Computed values

HfTiCu (space group P4/nmm), (110) surface, 6.5 Å film; r²SCAN+rVV10; electron work function 4.10 eV
Ag2CdGeS4 (space group I-42m); TPSS; calculated widest band gap in the vicinity of the Fermi level 0.736 eV; calculated HOMO-LUMO energy gap ΔEHL 0.736 eV [lab value: Ag2CdGeS4 (Pna21): optical gap = 2.32 eV (at an unstated temperature, by diffuse reflectance spectroscopy)]